Task: estimate the DFT (r2SCAN) result for the Ga(Si) defect (10-fold site) in RuPdSi4 (#166) (site fraction 1/16).
Answer: density of states within about 0.4 eV of the Fermi level 0.376 states/eV per atom

Task: estimate the PET-OMat-S (machine-learned potential) result for L11 CoPt.
Answer: volume 13.6 Å³ per atom
Measurements on CoPt (P4/mmm) find a volume of 13.34 Å³/atom (diffraction).

Q: What does DFT-PBE give for the (10-10) TiCrS2 surface (#164) (film thickness 5.9 Å)?
A: The surface energy is 0.56 J/m².

Q: What does DFT-PBE give for the As(N) defect (site 1 of 6) in InGa5N6 (#156) (site fraction 1/18)?
A: The lattice constant a is 3.322 Å, the lattice constant c is 16.30 Å, the mean distance from the doped site to its 4 nearest neighbours is 2.324 Å and the change in volume per atom is 4.316 %.

Task: estimate the SevenNet-l3i5 (machine-learned potential) result for epsilon-FeSi (#198).
Answer: volume 11.0 Å³ per atom

Task: estimate the DFT-PBE result for GaAlSe3 (#9).
Answer: lattice constant a 11.94 Å, lattice constant b 6.835 Å, lattice constant c 7.467 Å, density 4.233 g/cm³, mean distance to the nearest neighbour 2.396 Å and β of the conventional cell 120.8 °

Task: estimate the rSCAN result for the (010) HfTiO4 surface (#18) (film thickness 7.6 Å).
Answer: ionization potential 6.85 eV

Task: estimate the r2SCAN+D3(BJ) result for B1 LaSb.
Answer: density of states within about 0.4 eV of the Fermi level 0.107 states/eV per atom

Task: estimate the PBEsol+D3 result for zinc-blende AlAs.
Answer: calculated band gap 1.41 eV
Experimentally, it has a band gap of 2.2 eV (298 K).

Task: estimate the DFT (r2SCAN) result for Sn substituting for Sb in AgSbO3 (Fd-3m) (1 in 8).
Answer: lattice constant a 10.30 Å, mean distance from the doped site to its 6 nearest neighbours 2.050 Å and change in volume per atom 0.277 %

Q: What does PBE+D3(BJ) give for Sr2CaPbO (#123)?
A: The highest zone-centre vibration of the computed cell is 274.6 cm⁻¹.

Task: estimate the DFT-PBE result for the (11-20) In4AlN2Sb3 surface (#160) (film thickness 6.2 Å).
Answer: mean distance to the nearest neighbour 2.393 Å, distance between the film's outermost nuclei 5.252 Å and shortest distance between two atoms 2.108 Å

Task: estimate the EAM (force field) result for Fe3PtPdNi (#38).
Answer: bulk modulus 158 GPa

Q: What does PBEsol+D3(BJ) give for Sb2AsClBr2 (Pmn21) (remark: doubtful: the gap is so narrow that the bands may be crossed or inverted)?
A: The calculated band gap is 0.05 eV.

Q: What does DFT-PBEsol give for the (001) NbPS surface (#71) (film thickness 6.0 Å)?
A: The work function is 5.01 eV.

Task: estimate the revPBE result for In2GaAlS6 (Cm).
Answer: calculated band gap 1.17 eV

Task: estimate the revTPSS result for the (11-20) In2Ga2AlSb5 surface (#160) (film thickness 9.0 Å).
Answer: ionization potential 4.66 eV

Q: What does DFT-PBE give for the neutral Sb(Se) defect (next to 1 Bi and 5 Sb) in a sheet of BiSb3Se2Te4 (20-atom host supercell)?
A: The calculated widest gap near the Fermi level is 0.362 eV and the calculated gap between filled and empty levels is 0.000 eV.

Q: What does DFT-PBEsol give for Mg3ZnS3Se (Pmm2)?
A: The energy of formation is -1.20 eV per atom.

Task: estimate the PBE+D3 result for the (110) B1 NaCl surface (film thickness 8.0 Å) (remark: doubtful: it includes the strain energy of another functional's geometry).
Answer: surface energy 0.48 J/m²
Experiment gives NaCl (Fm-3m) a surface energy of 0.3 J/m² (in air, splitting).

Task: estimate the DFT (r2SCAN) result for bcc Fe (Im-3m).
Answer: net moment 2.56 μB per atom
When it is measured, the saturation moment per atom is 2.2 μB (bulk).

Task: estimate the PBE+D3(BJ) result for a sheet of LiO4I (I41/a) (1 layer).
Answer: hole mass (harmonic mean over directions) 2.747 m_e

Task: estimate the DFT (LDA) result for the (0001) ilmenite-type MgGeO3 surface (film thickness 13.9 Å).
Answer: electron affinity 2.72 eV

Task: estimate the DFT-PBEsol result for the (010) Ga3P2As surface (#8) (film thickness 5.8 Å).
Answer: mean distance to the nearest neighbour 2.357 Å, distance between the film's outermost nuclei 4.486 Å and shortest distance between two atoms 2.321 Å

Q: What does DFT (LDA) give for the (10-11) B6As surface (#166) (film thickness 9.7 Å) (remark: doubtful: it includes the strain energy of another functional's geometry)?
A: The surface energy is 3.02 J/m².

Q: What does DFT-PBE give for Al substituting for Ge in GeSiO4 (P21212) (1 in 4)?
A: The substitution energy is -2.23 eV.

Q: What does PBEsol+D3(BJ) give for the (110) Li2ClF surface (#123) (film thickness 7.2 Å) (remark: doubtful: the cells may differ in a second way, such as a distortion that only some of them made, so their differences needn't come from the stated change)?
A: The calculated smallest direct gap is 6.883 eV.

Q: What does DFT-PBEsol give for a sheet of BN?
A: The electron affinity is 1.26 eV.

Q: What does DFT (LDA) give for ZrCo6Si5Ge (#183) (remark: doubtful: the average over energy may be far from the value at the Fermi level itself, and can even change the other way)?
A: The density of states within about 0.4 eV of the Fermi level is 0.608 states/eV per atom.

Q: What does DFT (r2SCAN) give for the (11-20) surface of Al2CS (R3m) (8.6 Å film) (remark: doubtful: it includes the strain energy of another functional's geometry)?
A: The surface energy is 1.32 J/m².

Q: What does DFT-PBEsol give for the neutral In(i) defect in Ti6InAlC2 (#123) (30-atom host supercell)?
A: The largest shift of a host atom is 1.305 Å.

Task: estimate the PET-MAD-S 1.6 (machine-learned potential) result for Li8I7Br (#69) (dopants on nearby sites).
Answer: interaction energy of the pair (negative for attraction) -0.016 eV